Computed values

* Ni2AgSi, thin (110)-oriented layer, thickness: approx. 8 Å, indexing: ordered cell: SOGGA density of states within about 0.2 eV of the Fermi level 0.491 states/eV per atom
* CsRbPdH2 (Cmcm): HSE06 volume 26.1 Å³ per atom
* Sr2TaNb4O9 (P4/mmm): r²SCAN lattice constant a 4.147 Å, lattice constant c 12.05 Å
* ZrSe2Br2 (C2/m), Te substitutional on Br (Te_Br), site fraction 1/12: rVV10 (remark: doubtful) calculated widest gap near the Fermi level 0.422 eV
* BaCd, thin (110)-oriented layer, around 9 angstroms thick, outermost barium swapped out for yttrium: PBEsol work function 3.44 eV
* chalcopyrite CdSnP2 (I-42d): LC-ωPBE calculated widest gap near the Fermi level 6.030 eV, calculated gap between filled and empty levels 6.030 eV [measured: band gap = 1.17 eV (chalcopyrite, 298 K, direct)]
* K3NiO2(100) (P4_2/mnm), t_film = 12.0 Å: HSE06 (remark: doubtful: it includes the strain energy of another functional's geometry) surface energy 0.56 J/m²
* SrSbO2Cl (Cmcm), neutral Sb antisite on the Sr site (Sb_Sr), 30-atom supercell, referenced to the pure elements: r²SCAN defect formation energy 6.77 eV
* RbNaPb2SbAs (Cm): r²SCAN0 energy of mixing from RbNaPb2As2 and RbNaPb2Sb2 in the P3m1 structure 9.242 meV/atom
* La2YLuO6 (P2_1/c), neutral Y vacancy defect (Vac_Y), supercell of 40 atoms: HSE06 calculated widest gap near the Fermi level 4.819 eV, calculated gap between filled and empty levels 0.687 eV, net spin moment of the cell 3 μB, largest spin moment on one atom 0.445 μB
* AgCuHgSnTe4 (I-4), neutral Sn vacancy, 32-atom cell: HSE06 (remark: doubtful: the moment doesn't fit the electron count, so bands are partly filled on this k-mesh) calculated gap between filled and empty levels 0.000 eV, net spin moment of the cell 0.750 μB, largest spin moment on one atom 0.091 μB
* Pb6S5Te (C2/m): HSE06 volume 27.9 Å³ per atom
* SrO3 (Aea2): PBEsol transverse speed of sound in a polycrystal 2.119 km/s, elastic Debye temperature 294.8 K
* Ir3Co4(11-20) (R-3m), t_film = 3.9 Å: r²SCAN work function 4.58 eV
* PdIn6 (P4/mmm), Ga substituting for In (site 1 of 3), 1 in 24: PET-OMAD-S (machine-learned potential) substitution energy 0.08 eV
* orthorhombic MgGeN2 (Pna21), Bi substituting for Mg, 25% Bi: HSE06 calculated widest gap near the Fermi level 1.632 eV, calculated gap between filled and empty levels 0.000 eV [measured: MgGeN2 (Pna21): band gap = 4.28 eV (film, optical transmittance)]
* BaAs3(010) (P2_1/c), t_film = 7.8 Å: r²SCAN electron affinity 3.84 eV
* Sc3Ru2Co(010) (Cmmm), t_film = 13.3 Å: HSE06 (remark: doubtful: it includes the strain energy of another functional's geometry) surface energy 2.15 J/m²
* IrCu7 (Fm-3m): SOGGA density of states within about 0.4 eV of the Fermi level 0.521 states/eV per atom
* Sr2Ti2Bi2OF2 (Fmmm): r²SCAN+D3(BJ)+SOC density of states within about 0.4 eV of the Fermi level 0.319 states/eV per atom
* AgAlSnSe4 (Imma), neutral Al antisite on the Ag site (Al_Ag), 28-atom supercell, referenced to the pure elements: TPSS (remark: doubtful: it includes the strain energy of another functional's geometry) defect formation energy -1.09 eV
* Sc3PdGe3(100) (C2/m), t_film = 9.5 Å: r²SCAN density of states within about 0.2 eV of the Fermi level 0.613 states/eV per atom
* Ca2CuO3 (Immm), Ga substitutional on Cu (Ga_Cu), site fraction 1/5: PBEsol density of states within about 0.4 eV of the Fermi level 0.155 states/eV per atom
* hexagonal NbB2: r²SCAN volume 9.2 Å³ per atom
* CdZnGeO4 (Cmcm), Cu substituting for Cd, 1 in 4: PBEsol+SOC net spin moment of the cell 0.997 μB, largest spin moment on one atom 0.607 μB, largest orbital moment on one atom, in size 0.088 μB
* TiMo2Ga2(100) (P4/mbm), t_film = 16.7 Å: MACE-MPA-0 (machine-learned potential) surface energy 2.37 J/m²
* Pt5SnSb (P4/mmm): r²SCAN lattice constant a 4.006 Å, lattice constant c 7.676 Å
* Sn (P43212): r²SCAN volume 31.1 Å³ per atom [measured: Sn (I41/amd): volume = 27.05 Å³/atom (diffraction)]
* ZnInAsSe (R3m), Ga substitutional on Zn (Ga_Zn), site fraction 1/7: PBEsol substitution energy 0.91 eV
* ordered WGe0.2Si1.8 (I4mm): PET-MAD-S 1.6 (machine-learned potential) energy of formation -0.26 eV per atom
* ordered Ta0.25Nb0.75S2 (R-3m): r²SCAN (remark: doubtful: it includes the strain energy of another functional's geometry) energy of formation -1.19 eV per atom
* Co4Pt5Ni (P4/mmm), Mn substitutional on Co (Mn_Co) (site 2 of 2), 12.5% Mn doping: SOGGA11 density of states within about 0.4 eV of the Fermi level 1.321 states/eV per atom, spin polarisation near the Fermi level -41.52 %, net spin moment of the cell 21.17 μB, largest spin moment on one atom 3.400 μB